DFT-PBE gives Co3 Fe3 Pt2 (P-4m2) a density of 12.06 g/cc, an average distance from each atom to its closest neighbor of 2.598 Å, a lattice parameter a of 3.678 Å, a c-axis lattice parameter of 7.477 Å and an avg. NN distance at the Co site (12 neighbors) of 2.610 Å.
DFT (r2SCAN) gives O4 Si1 Ti1 (P21/c) a hole effective mass (harmonic mean over directions) of 1.702 m_e.
PET-MAD-S 1.6 (machine-learned potential) predicts that C2 Si1 Ta1 (P3m1) has an atomic volume of 12.2 Å^3/atom.
DFT (r2SCAN) predicts that calcite-type SrCO3 (R-3c) (+1.5% uniaxial strain along [1-100]) has an atomic volume of 14.5 Å^3/atom. Experiment gives unstrained SrCO3 (Pnma) a volume of 12.76 Å³/atom (diffraction).
PBE+U predicts that Mn1 O10 V4 (C2/m) has a lattice parameter a of 20.23 Å, a unit-cell parameter b of 3.651 Å, a c-axis lattice parameter of 9.990 Å and a cell angle beta (conventional cell) of 98.30 °.
PET-MAD-S 1.6 (machine-learned potential) gives rock-salt ScN (+1% (111) biaxial strain) a lowest zone-center optical phonon frequency (negative if imaginary) of 346.9 cm⁻¹.
DFT-PBEsol predicts that Sn3 Th5 (P63/mcm) has a bulk modulus of 77 GPa.
DFT-PBEsol gives La1 Lu1 Nb1 O8 Ta1 (P2) (-2% (010) biaxial strain) a calculated VBM–CBM gap of 3.48 eV.
DFT (r2SCAN) gives Bi2 O6 Ru1 V1 (P4/mmm) (under an applied pressure of 4 GPa) (remark: doubtful) a D(E) averaged from about 0.2 eV below to about 0.2 eV above EF of 0.490 states/eV per atom, a spin polarisation in the vicinity of the Fermi level of 81.70 % and a largest on-site spin moment of 1.137 μ_B.
DFT-PBEsol predicts that Co1 Ir1 Ni1 W1 (Pmmm) has an atomic volume of 12.5 Å^3/atom.
DFT-PBE predicts that Ni5 Pt3 Si4 (P3m1) (remark: doubtful: it includes the strain energy of another functional's geometry) has a formation energy from the elements of -0.47 eV atom⁻¹.
DFT-PBE gives Al2 Co1 Cu1 (P2/m) a D(E) averaged from about 0.2 eV below to about 0.2 eV above EF of 0.552 states/eV per atom and a Fermi-surface average of vF of 4.229 10⁵ m/s.
DFT-PBEsol predicts that Fe2 Ni1 Pt1 (P3m1) (remark: doubtful) has an atomic volume of 12.4 Å^3/atom.
PET-OMAD-S (machine-learned potential) gives HgZnTe2 (P3m1) (remark: without LO-TO splitting) a highest optical phonon frequency at Γ of 171 cm⁻¹.
DFT (LDA) gives a freestanding sheet of Ge2 Se1 Te1 (under an in-plane biaxial strain of +3%) an electron effective mass m* of 0.24 m_e.
DFT-PBEsol predicts that Co1 Fe1 Pd2 (Fm-3m) has a formation energy from the elements of 0.15 eV atom⁻¹.
DFT (r2SCAN) predicts that Cd2 Cr1 Ge2 (Imm2) has a calculated VBM–CBM gap of 0.00 eV.
PET-OMAD-S+D3(BJ) (machine-learned potential) gives As2 Ga5 P2 Sb1 (Cm) a formation energy from the elements of -0.25 eV atom⁻¹.
DFT-PBE gives In1 N1 Sm3 (Pm-3m) (ε_[001] = +1.5%, uniaxial) a total magnetic moment per atom of 3.45 μB per atom.
DFT-PBE predicts that anti-NiAs-type NbN has a density of 8.136 g/cc, an average distance from each atom to its closest neighbor of 2.239 Å, a lattice parameter a of 2.933 Å, a c-axis lattice parameter of 5.857 Å and a shortest Nb nearest-neighbor distance of 2.239 Å. Experiment gives it a = 2.968, c = 5.535 Å (δ (NbN II), hexagonal, X-ray powder diffraction). Experiment gives NbN (cubic, Fm-3m) a density of 8.36 g/cm³ (theoretical (X-ray) density).
MACE-MPA-0 (machine-learned potential) gives Cr1 Mn1 O8 V2 (C2/m) (+1% (001) biaxial strain) a strain energy of 1.490 meV/atom and an average in-plane stress (tensile positive) of 1.889 GPa.
GFN1-xTB (tight binding) gives Mo2 S7 Se1 W2 (Pm) (-0.8% (001) biaxial strain) (remark: doubtful: it relaxed to a cell whose proportions differ from the given one's by over 8%) an electron effective mass m* of 0.97 m_e.
rev-vdW-DF2 predicts that GeScSbTe4 (R3m) (-0.8% biaxial strain in the (0001) plane) (remark: doubtful) has a D(E) averaged from about 0.2 eV below to about 0.2 eV above EF of 0.085 states/eV per atom.
DFT-PBEsol gives VTiTaC3 (I4mm) (-0.8% biaxial strain in the (001) plane) an atomic volume of 9.8 Å^3/atom.